| compound | space group | system | method | remark | result | expt. |
|---|---|---|---|---|---|---|
| HfVSi | F-43m | - | PBEsol | - | computed E<sub>g</sub> 0.0 eV | - |
| SnSiGe2 | R3m | +2% biaxial strain in the (0001) plane | GFN1-xTB (tight binding) | - | strain energy 7.270 meV per atom; mean in-plane normal stress in the tension-positive convention 2.215 GPa | - |
| ordered AlP<sub>0.875</sub>As<sub>0.125</sub> | Cm | ε<sub>biax</sub> = +1% in the (010) plane | PBEsol | - | V/N 22 Å³/atom | - |
| MoNbS<sub>3</sub>Se | P3m1 | pressurized to 1.5 GPa | GFN1-xTB (tight binding) | - | DOS within ~0.4 eV of E<sub>F</sub> 0.510 states/eV per atom | - |
| lead monoselenide | Cmcm | ε_[100] = +2.4%, uniaxial | LDA | - | lowest zone-centre optic mode frequency (negative when imaginary) 31.99 cm^-1 | - |
| STeW | P-6m2 | pressurized to 6 GPa | PBE+D3(BJ) | - | unit-cell parameter a 3.248 Å; lattice parameter c 12.37 Å; crystallographic density D<sub>x</sub> 10.09 g/cm³; mean NN distance 2.548 Å; minimum first-shell coordination distance d<sub>min</sub> of Te 2.676 Å; maximum first-shell bond length around tellurium 2.676 Å | - |
| CP<sub>2</sub>V<sub>4</sub> | P-62m | ε_[11-20] = -3%, uniaxial | PBE | - | DOS within ~0.4 eV of E<sub>F</sub> 0.634 states/eV per atom; strain energy 10.09 meV per atom; σ<sub>uniaxial</sub> (tensile > 0) -9.308 GPa | - |
| O<sub>6</sub>PbSrTiZr | F-43m | - | r2SCAN | doubtful: it includes the strain energy of another functional's geometry | formation energy per atom -3.1 eV/atom | - |
| NaCl-type lanthanum monoantimonide | - | - | PBEsol | doubtful | DOS within ~0.2 eV of E<sub>F</sub> 0.151 states/eV per atom | - |
| HgPb<sub>2</sub>STe<sub>2</sub> | P3m1 | - | PBE | - | conduction-band effective mass 0.11 m_0 | - |
| AuCsSe | Cmcm | +2.25% (001) biaxial strain, out-of-plane dimension fixed | r2SCAN | without LO-TO splitting | highest-frequency Γ mode without LO–TO splitting 226 cm^-1 | - |
| ScTe2Sb3Se | R3m | - | vdW-DF-C09 | doubtful: it includes the strain energy of another functional's geometry | formation energy per atom -0.3 eV/atom | - |
| BiSe<sub>4</sub>V | Cmmm | - | MACE-MPA-0 (machine-learned potential) | - | V/N 27 Å³/atom | - |
| ordered CsCd<sub>0.5</sub>Hg<sub>0.5</sub>Cl<sub>3</sub> | Fm-3m | - | PBE | - | formation energy per atom -1.3 eV/atom | - |
| Bi<sub>2</sub>STe<sub>2</sub> | - | freestanding sheet, +1.2% uniaxial strain along the shortest lattice vector | HSE06 | - | electron affinity χ 4.5 eV | - |
| AsAlO3 | R3m | at 3 GPa | PW91 | - | computed min. direct gap 4.441 eV | - |
| MgCu2SiS4 | Pmn21 | - | PBE | - | V/N 19 Å³/atom | volume 18.83 Å³/atom (293 K, diffraction) |
| ScTaPb2Ge2 | C2 | +1.5% biaxial strain in the (100) plane | CHGNet 0.3.0 (machine-learned potential) | - | strain energy 3.244 meV per atom; mean in-plane normal stress in the tension-positive convention 1.484 GPa | - |
| Cr<sub>3</sub>Pt<sub>2</sub>Re<sub>3</sub> | Amm2 | - | PBEsol | - | crystallographic density D<sub>x</sub> 16.92 g/cm³; mean NN distance 2.534 Å; unit-cell parameter a 4.256 Å; lattice parameter b 5.435 Å; lattice parameter c 9.376 Å; average distance from the Cr site to its 12 nearest neighbors 2.661 Å | - |
| tantalum disulphide | - | freestanding sheet, under an in-plane biaxial strain of +2% | PBEsol | - | electron work function 5.1 eV | - |
| Al<sub>3</sub>N<sub>2</sub>W | Imm2 | - | LAK | - | V/N 11 Å³/atom | - |
| ordered Al<sub>0.75</sub>Ga<sub>0.25</sub>P | P-43m | ε<sub>biax</sub> = -1.6% in the (111) plane | PBE | - | V/N 20 Å³/atom | - |
| ordered InAs<sub>0.125</sub>P<sub>0.125</sub>Sb<sub>0.75</sub> | Imm2 | ε_[100] = +1.5%, uniaxial | r2SCAN | - | V/N 33 Å³/atom | - |
| Hf<sub>2</sub>O<sub>8</sub>TaZr | Amm2 | ε_[010] = -3%, uniaxial | PET-OMat-S (machine-learned potential) | - | V/N 11 Å³/atom | - |